DFT results

Si₂P₂O in Cmc2₁ | TPSS | hole effective mass (harmonic mean over directions) 0.853 m_e
GeS in Cmcm | r²SCAN+rVV10 | hole effective mass (harmonic mean over directions) 0.134 m_e [experimental value: GeS (orthorhombic layered, Pnma): hole mass 2.44 m_e (along c, 77 K, ARPES)]